DFT results

We ran r2SCAN on Ta2CuRuNi2Ga2 (C222) and found that its elastic Debye temperature is 319.7 K.

We ran PBEsol on Sr₃BaGe₂Se₈ (Pm) and found that its hole mass (harmonic mean over directions) is 0.364 m_e and its highest zone-centre vibration of the computed cell is 289.9 cm⁻¹.

We ran LDA on VS₂ (R3m) (-2.4% uniaxial strain along [1-100]) and found that its net moment is 0.00 μB/atom.

When Ir₄Ti₃HfY₂ (C222) (+1.6% uniaxial strain along [100]) is calculated with r²SCAN+SOC, the density of states within about 0.2 eV of the Fermi level is 0.885 states/eV per atom, the energy relative to the unstrained cell is 1.980 meV/atom and the uniaxial stress, positive in tension is 2.116 GPa.

We ran BEEF-vdW on MgCa₃BaTe₅ (Cm) and found that its hole mass (harmonic mean over directions) is 0.375 m_e.

We ran MACE-MPA-0 (machine-learned potential) on RuIrW₂ (I4/mmm) and found that its shear modulus (Hill average) is 172.2 GPa, its Young's modulus (Hill average) is 436.4 GPa, its elastic constant C11 is 501.0 GPa, its elastic constant C12 is 240.3 GPa, its elastic constant C13 is 195.3 GPa and its elastic constant C33 is 549.7 GPa.

We ran HSE06 on AlGa₂LaSb₄ (C2/m) (on the lattice of InGa2AlSb4) and found that its density of states within about 0.2 eV of the Fermi level is 0.352 states/eV per atom.

When In₂B₃As₂Sb₃ (Imm2) is calculated with PET-MAD-S 1.6 (machine-learned potential) (remark: without LO-TO splitting), the top optical phonon is 571 cm-1.

When CoCu₂Ba₂O₂Se₂ (I4/mmm) is calculated with PBEsol, the transverse speed of sound in a polycrystal is 2.365 km/s and the elastic Debye temperature is 302.3 K.

When LiBeAs (P-6m2) is calculated with M11-L, the theoretical band gap is 0.00 eV.

We ran r2SCAN on BaCa3Pd (Pm-3m) (remark: doubtful) and found that its density of states within about 0.2 eV of the Fermi level is 0.859 states/eV per atom.

We ran r2SCAN on SnHfZn₂Mg₂O₈ (C2/m) and found that its volume is 11.6 Å³/atom.

When rutile RuO₂ is calculated with WC, the density of states within about 0.2 eV of the Fermi level is 0.589 states/eV per atom.

When AlIn₅P₄Sb₂ (P3m1) is calculated with WC, the theoretical band gap is 0.00 eV.

When CdBeSSe (P3m1) is calculated with PBEsol, the mean electron mass is 0.18 m_e.

When Mo₂Nb₃HfN₆ (P3m1) is calculated with r2SCAN, the density of states within about 0.4 eV of the Fermi level is 0.403 states/eV per atom.

We ran vdW-DF-cx on cubic CdS (F-43m) (-1% uniaxial strain along [001]) and found that its energy relative to the unstrained cell is 0.203 meV/atom and its uniaxial stress, positive in tension is -0.269 GPa.

We ran PBEsol+DMFT on CrMoSi4C6 (P3m1) and found that its largest lasting moment of a d shell in the paramagnet is 1.598 μB and its largest instantaneous moment of a d shell is 2.341 μB.

We ran SevenNet-l3i5 (machine-learned potential) on YLiS₂ (I4₁/amd) (+1.6% biaxial strain in the (001) plane) and found that its energy relative to the unstrained cell is 5.000 meV/atom and its mean in-plane stress, positive in tension is 2.328 GPa.

We ran PBEsol on Cd₃MgS₂Se₂ (Fmm2) (remark: doubtful) and found that its static permittivity is 9.4.

We ran EV93 on VAlO₄ (F-43m) and found that its mean electron mass is 3.16 m_e.

When PbO (Pnma) (-3% biaxial strain in the (100) plane, other dimensions held) is calculated with LDA (VWN), the theoretical band gap is 1.50 eV. As measured, unstrained PbO (P4/nmm) has a band gap of 1.94 eV (300 K, optical absorption).

We ran PET-MAD-S 1.6 (machine-learned potential) on Fr₂AsOCl₅ (I4mm) and found that its volume is 29.0 Å³/atom.

We ran HSE06 on AuBaGe₃ (I4mm) and found that its density of states within about 0.4 eV of the Fermi level is 0.206 states/eV per atom.